Calculated properties

DFT-PBEsol run on hexagonal La2O3 (P-3m1), +2.4% biaxial strain in the (0001) plane, other dimensions held finished: total energy per atom referenced to zero strain = 17.86 meV per atom, avg. in-plane stress (+ = tension) = 7.323 GPa
DFT-PBEsol run on In2AlPAs2 (I-4m2) finished: C13 = 50.28 GPa, C33 = 92.22 GPa, C44 = 42.71 GPa, Poisson's ratio (Hill) = 0.285, Vickers hardness (empirical model) = 4.901 GPa, longitudinal acoustic velocity (polycrystalline average) = 4.756 km/s
DFT-PBEsol run on hexagonal close-packed magnesium, +1.5% biaxial strain in the (0001) plane finished: out-of-plane strain ε_⊥ for the (0001) orientation = -0.672 %
DFT-HSE06 run on ordered CdS0.5Te0.5 (P-4m2) finished: calculated energy band gap = 1.39 eV
DFT (LDA) run on hcp osmium finished: DOS near E_F (about ±0.2 eV) = 0.584 states/eV per atom, average band velocity magnitude at E_F = 7.987 10⁵ m/s
DFT-PBEsol run on lithium nickel silicide LiNi2Si (Fm-3m) finished: C44 = 125.5 GPa, Poisson's ratio (Hill) = 0.315, longitudinal acoustic velocity (polycrystalline average) = 6.475 km/s, aggregate shear-wave velocity V_S = 3.368 km/s, θ_D from elastic constants = 515.8 K
DFT-PBEsol run on diamond (carbon), at 12 GPa finished: G_VRH = 549.8 GPa, Young's modulus (Voigt–Reuss–Hill average) = 1203 GPa, C11 = 1129 GPa, C12 = 176.4 GPa, C44 = 605.2 GPa; vs observed: C (cubic, Fd-3m) at ambient pressure: C44 = 577.4 GPa (298 K); C (diamond, Fd-3m) at ambient pressure: shear modulus = 535 GPa (Voigt-Reuss-Hill average), Young's modulus = 1000 GPa (298 K), C11 = 1076 GPa (300 K), C12 = 125 GPa (single crystal, 298 K, adiabatic)
WC run on ordered Ti0.5Hf0.5C (P4/mmm) finished: DOS near E_F (about ±0.2 eV) = 0.152 states/eV per atom, average band velocity magnitude at E_F = 5.240 10⁵ m/s
AM05 run on TaMo intermetallic (P4/nmm) finished: V/N = 16.3 Å³/atom
AM05 run on ordered In0.5Al0.5N (P3m1), +0.8% biaxial strain in the (0001) plane finished: total energy per atom referenced to zero strain = 1.544 meV per atom, avg. in-plane stress (+ = tension) = 2.329 GPa
DFT-r2SCAN run on NiAs-type AuSn finished: 300 K lattice-scattering resistivity in the basal plane = 10.91 μΩ·cm, phonon-limited resistivity along the c axis at 300 K = 15.18 μΩ·cm, λ_e-ph = 0.548, 300 K electron mean free path = 9.658 nm; vs observed: resistivity = 8 μΩ cm (298 K)
MACE-MPA-0 (machine-learned potential) run on TiAgAl (I4mm) finished: K_0 = 116 GPa
DFT-PBEsol run on Ru2CuNi intermetallic (P3m1) finished: lowest Γ-point phonon frequency excluding acoustic modes (imaginary reported as negative) = 104.4 cm⁻¹, 300 K lattice-scattering resistivity in the basal plane = 14.63 μΩ·cm, phonon-limited resistivity along the c axis at 300 K = 17.05 μΩ·cm, λ_e-ph = 0.369, 300 K electron mean free path = 5.453 nm
DFT-PBE run on cubic Sc3In finished: C44 = 40.56 GPa, Poisson's ratio (Hill) = 0.271, longitudinal acoustic velocity (polycrystalline average) = 4.850 km/s, aggregate shear-wave velocity V_S = 2.717 km/s, θ_D from elastic constants = 316.1 K; vs observed: Sc3In (P63/mmc): Debye temperature = 343 K (from elastic constants, sound velocity)
DFT-PBEsol run on lithium lead fluoride LiPbF3 (Pm-3m) finished: V/N = 11.4 Å³/atom
DFT-PBEsol run on RhNiAl2 intermetallic (P4/mmm) finished: a = 2.930 Å, c-axis length = 5.812 Å, ρ = 7.176 g/cm³, mean NN distance = 2.513 Å
DFT-PBE run on zinc germanium nitride (ZnGeN2) (R-3m) (remark: without LO-TO splitting) finished: highest optical phonon frequency at Γ = 596 cm⁻¹; vs observed: ZnGeN2 (Pna21): highest zone-centre phonon = 785.9 cm⁻¹ (single crystal, polarized micro-Raman)
PET-OMAD-S (machine-learned potential) run on Hg3STe2 (I-4m2) finished: formation energy from the elements = -0.13 eV atom⁻¹
RPBE run on silver subfluoride (Ag2F) finished: ρ_0 × λ (∥ c) = 106.8 10⁻¹⁶ Ω m²
DFT-PBEsol run on chalcopyrite NaPN2 (I-42d), +4.5% biaxial strain in the (001) plane finished: V/N = 11.3 Å³/atom; vs observed: unstrained NaPN2 (I-42d): volume = 10.78 Å³/atom (diffraction)
DFT-PBEsol run on indium yttrium aluminum nitride InYAl2N4 (I-4) finished: V/N = 13.2 Å³/atom
DFT-PBEsol run on zinc blende ZnS (F-43m), at 12 GPa finished: a = 5.149 Å, ρ = 4.742 g/cm³, mean NN distance = 2.229 Å, shortest center-to-vertex distance in the Zn coordination polyhedron = 2.229 Å, longest center-to-vertex distance in the Zn coordination polyhedron = 2.229 Å, ΔV/V = -10.92 %; vs observed: ZnS (zincblende, F-43m) at ambient pressure: a = 5.409 Å (pure end member of linear composition fit); ZnS (α, cubic, F-43m) at ambient pressure: density = 4.09 g/cm³ (293 K)
DFT (LDA) run on Sn2GeSi (P-4m2) finished: formation energy from the elements = 0.10 eV atom⁻¹
GFN1-xTB (tight binding) run on germanium-I finished: DOS near E_F (about ±0.4 eV) = 0.061 states/eV per atom
DFT-PBEsol run on tetragonal zirconium dioxide (remark: doubtful) finished: hole eff. mass (directional harmonic avg.) = 1.564 m_e
mBJ+SOC run on zinc blende gallium arsenide (F-43m), +0.75% shear strain between [110] and [001] finished: average electron effective mass = 0.08 m_e; vs observed: unstrained GaAs (zincblende, F-43m): electron mass = 0.07 m_e
DFT-PBEsol run on fcc iridium, at 10 GPa finished: V/N = 13.7 Å³/atom; vs observed: Ir (Fm-3m) at ambient pressure: volume = 14.15 Å³/atom (diffraction)
PET-OMat-S+D3(BJ) (machine-learned potential) run on aluminum scandium indium nitride AlScIn2N4 (R3m) (remark: without LO-TO splitting) finished: highest optical phonon frequency at Γ = 648 cm⁻¹
DFT-PBEsol run on rock salt lead selenide, at 8 GPa finished: a = 5.869 Å, ρ = 9.404 g/cm³, mean NN distance = 2.934 Å, shortest center-to-vertex distance in the Pb coordination polyhedron = 2.934 Å, longest center-to-vertex distance in the Pb coordination polyhedron = 2.934 Å, ΔV/V = -11.11 %; vs observed: PbSe (Fm-3m) at ambient pressure: a = 6.13 Å (powder X-ray diffraction), density = 8.3 g/cm³
DFT-r2SCAN run on B3 beryllium selenide finished: V/N = 17.2 Å³/atom
DFT-PBEsol run on Ti2CS (P63/mmc), +2% biaxial strain in the (0001) plane, other dimensions held finished: room-temperature resistivity = 18.1 μΩ·cm; vs observed: unstrained Ti2CS (211 MAX phase, P63/mmc): resistivity = 52 μΩ cm (300 K)
DFT-PBEsol run on cadmium platinum fluoride CdPtF6 (R-3) finished: C33 = 60.56 GPa, C44 = 29.23 GPa, Poisson's ratio (Hill) = 0.279, longitudinal acoustic velocity (polycrystalline average) = 2.815 km/s, aggregate shear-wave velocity V_S = 1.558 km/s, θ_D from elastic constants = 215.2 K